DFT results

We ran DFT-r2SCAN on FeSiZr in Pnma (spin-unpolarized) and found that its shear modulus is 100 GPa and its Young's modulus is 254 GPa.
We ran r²SCAN+rVV10 on KZn4As3 in P4/mmm and found that its shear modulus is 20 GPa and its Young's modulus is 51 GPa.
We ran r²SCAN+U on O7PVZr in R3 and found that its volume is 17.5 Å³ per atom.
We ran DFT-r2SCAN on B2MnW2 in P4/mbm and found that its magnetic moment is 0.00 μB per atom.
We ran DFT-r2SCAN on lithium aluminum tetrafluoride in P2/c and found that its volume is 9.7 Å³ per atom.
When AsAuCoCs in P4/nmm is calculated with DFT-r2SCAN, the volume is 25.0 Å³ per atom.
We ran DFT-r2SCAN on Cl6Cs2HgMn in R-3m and found that its formation energy is -1.69 eV per atom.
When BiHf2Ni2 in P4/mbm is calculated with DFT-r2SCAN, the density is 13.00 g/cm³, the energy above competing phases is 67 meV/atom, the cohesive energy is 5.23 eV/atom and the states at Fermi level is 0.34 per eV per atom.
We ran the learned potential PET-MAD, at its own relaxed structure and not DFT's on BHgO2 in P-1 and found that its volume, as a learned potential alone relaxes it is 15.48 Å³ per atom, its formation energy, as a learned potential alone relaxes it is -1.696 eV per atom and its energy above rivals, as a learned potential alone relaxes it is 19 meV per atom.
When Li2PtSn in F-43m is calculated with DFT-r2SCAN, the formation energy is -0.69 eV per atom.
We ran DFT-r2SCAN on W7Os3B2C6 in P3m1 and found that its density is 16.51 g/cm³, its energy above competing phases is 56 meV/atom, its cohesive energy is 7.81 eV/atom and its states at Fermi level is 0.25 per eV per atom.
We ran DFT-HSE06 on Rb2ZnS2 in Ibam and found that its computed band gap is 3.62 eV.
We ran DFT-HSE06 on Cs2SrMgBi2 in P21/m and found that its computed least direct gap is 1.21 eV.
When NaScTi2O6 in R-3 is calculated with the RPA on the volume (on PBEsol's orbitals), the volume by the RPA is 11.49 Å³ per atom.
We ran DFT-r2SCAN on FeY in I4_1/amd and found that its volume is 22.1 Å³ per atom.
When AuBr4K in I4/mcm is calculated with DFT-PBE, the density is 4.18 g/cm³, the energy above competing phases is 37 meV/atom and the cohesive energy is 2.29 eV/atom. Experiment gives AuBr4K (P21/c) a density of 4.84 g/cm³ (pycnometry).
We ran DFT-HSE06 on ilmenite-type magnesium metastannate and found that its computed least direct gap is 4.83 eV and its density is 5.64 g/cm³.
We ran DFT-PBEsol on LaFeO3 in R-3c and found that its density is 7.23 g/cm³ and its states at Fermi level is 0.51 per eV per atom. Experiment gives LaFeO3 (perovskite, Pnma) a density of 6.631 g/cm³ (from unit-cell volume).
We ran r²SCAN+D4 on antimony sulphoiodide in Pmmn and found that its density is 4.63 g/cm³. In experiments on SbSI (phase not stated), the density is 5250 kg/m³ (273 K).
When F4O4P2Sr in C2/c is calculated with r²SCAN+rVV10, the volume is 14.6 Å³ per atom.
We ran r²SCAN+U on manganomanganic oxide in Pbam and found that its largest atomic moment is 4.13 μB, its magnetisation is 0.00 T and its lead of parallel spins over the best other order is -27 meV per magnetic atom. As measured, Mn3O4 (body-centred tetragonal, I41/amd) has a saturation magnetisation of 0.274 T (0 K). As measured, Mn3O4 (hausmannite, I41/amd) has an ordered moment of 3.64 μB (for Mn, 4.7 K, octahedral B site).
We ran DFT-HSE06 on K2NiF4-type F4MgRb2 and found that its computed least direct gap is 8.75 eV.
When Lu2IrO6 in P312 is calculated with DFT-r2SCAN, the volume is 12.8 Å³ per atom.
When nickel tantalate in P4_2/mnm (transition: Curie) is calculated with r²SCAN+U fit to orders, the Curie-Weiss temperature by the fit to orders is -14 K. Measurements on NiTa2O6 (P42/mnm) find a Curie-Weiss temperature of -32 K (from the magnetic susceptibility, on a powder).